ScTi2N2 (#71); r2SCAN meta-GGA; cell volume per atom 12 Å3/atom
Cs2NaYBr6 (#14), (010) surface; r2SCAN meta-GGA; VBM depth below vacuum 6.8 eV
TaCrB2 (Cmcm); r2SCAN meta-GGA; net magnetic moment μ 0.0 μ_B/atom
ScPt5Te2 (#139), (001) surface; r2SCAN meta-GGA; work function φ 4.1 eV
Sc2GeSe (P63/mmc), (10-11) surface; r2SCAN meta-GGA; E_surf 1.1 J m-2
InAlO3 (#194), (10-12) surface; r2SCAN meta-GGA; E_surf 1.5 J m-2
Ra3SiO5 (#140); G0W0 with spin-orbit coupling; calculated energy gap 5.2 eV
CaRh (#221); r2SCAN meta-GGA; net magnetic moment μ 0.0 μ_B/atom
Cs2Rh3Se4 (Fmmm); r2SCAN meta-GGA; bulk modulus 22 GPa
InGa2Hf3Se9 (#162); r²SCAN+rVV10; ΔE_f -1.2 eV per atom
beta′-molybdenum(VI) oxide; r2SCAN meta-GGA; crystallographic density D_x 4.46 g/cm3; energy relative to the most stable decomposition products -33 meV per atom; atomisation energy per atom 5.61 eV per atom [observed: MoO3 (orthorhombic layer structure, Pbnm, Pnma): density 4.709 g/cm³ (298 K, from lattice parameters); MoO3 (rhombic, Pnma): cohesive energy 5.5367 eV per atom (0 K)]
HfIn14Sb15 (#82); r²SCAN+rVV10 (remark: the magnetic order is undecided); net magnetic moment μ 0.0 μ_B/atom
magnesium aluminum oxide (#63); a learned potential, on a structure that the potential relaxed and DFT didn't; volume after relaxation with a machine-learning interatomic potential instead of DFT 8.42 Å3/atom; formation energy from a machine-learning potential on its own relaxed structure without DFT relaxation -3.332 eV per atom; MLIP energy above competing phases (MLIP-relaxed structure, no DFT relaxation) 96 meV per atom [observed: MgAl2O4 (Fd-3m): volume 9.45 Å³/atom (diffraction); MgAl2O4 (spinel, Fd-3m): formation enthalpy -549.5 kcal/mol, or -3.404 eV/atom (298.15 K, activity-corrected Al-Mg melt equilibrium)]
Ag2MnSbO6 (#146); a learned potential, on a structure that the potential relaxed and DFT didn't; volume after relaxation with a machine-learning interatomic potential instead of DFT 12.08 Å3/atom; formation energy from a machine-learning potential on its own relaxed structure without DFT relaxation -1.094 eV per atom; MLIP energy above competing phases (MLIP-relaxed structure, no DFT relaxation) 98 meV per atom
KMgAs (#129); HSE06+D3; net magnetic moment μ 0.0 μ_B/atom
MgW2N4 (Pnnm), (501) surface; r2SCAN meta-GGA; work function φ 4.8 eV
Cu4Hf3O8 (#166), (21-31) surface; r2SCAN meta-GGA (remark: may be polar); E_surf 1.1 J m-2
Cs2Th5Sb6 (#166); r²SCAN+rVV10; ΔE_f -0.9 eV per atom
LaMo2SbO9 (C2/c); r2SCAN meta-GGA; shear elastic modulus 20 GPa; elastic modulus 52 GPa
Y2OSe2 (#62); r2SCAN meta-GGA; ΔE_f -2.8 eV per atom
Na2LiY2B3N6 (#224); an estimate of Ce³⁺'s light (PBEsol ΔSCF and a learned potential's force constants); predicted Stokes shift ΔS of the Ce³⁺ activator 0.26 eV; estimated spectral width of each of the two luminescence bands of trivalent cerium at room temperature 227 meV
In2AlN3 (#36), (110) surface; r2SCAN meta-GGA; E_surf 1.8 J m-2
RuPt8 (#129); r2SCAN meta-GGA; crystallographic density D_x 20.32 g/cm3; energy relative to the most stable decomposition products 6 meV per atom; atomisation energy per atom 5.75 eV per atom; DOS at the Fermi level 1.60 per eV per atom
Al3VO6 (#33); r²SCAN+U; ΔE_f -3.1 eV per atom
LaScGe (#139); r2SCAN meta-GGA; ΔE_f -0.8 eV per atom
Ca13Bi3Se4I9 (#146); r2SCAN meta-GGA; ΔE_f -1.8 eV per atom
osmium disilicide (#64), H_i defect; r²SCAN, against HSE06's band edges; donor ionization energy ΔE_D from the conduction band edge 0.07 eV; acceptor energy level E_A measured from the top of the valence band 1.35 eV; depth of the deepest CTL from the closest band edge 0.07 eV; ΔE_form(H_i, q = +1) at the VBM 0.54 eV
Y2HfN3 (#194); r2SCAN meta-GGA (remark: the magnetic order is undecided); maximum on-site magnetic moment 0.11 Bohr magnetons; saturation magnetization 0.06 T; Fermi-level spin polarization magnitude 6 %
Sr9Lu3ScGa2O18 (#165), (11-22) surface; r2SCAN meta-GGA; E_surf 1.3 J m-2
K2Mn(SO4)F3 (#60); r²SCAN+U; cell volume per atom 15 Å3/atom [observed: volume 15.02 Å³/atom (diffraction)]
Zn(OH)F (Pnma); r2SCAN meta-GGA; crystallographic density D_x 4.51 g/cm3; energy relative to the most stable decomposition products 25 meV per atom; atomisation energy per atom 3.67 eV per atom
VMo3O8 (#1); r2SCAN meta-GGA; maximum on-site magnetic moment 1.31 Bohr magnetons; saturation magnetization 0.00 T; Fermi-level spin polarization magnitude 0.00 %; FM stabilisation energy against the most favourable competing order -48 meV per magnetic atom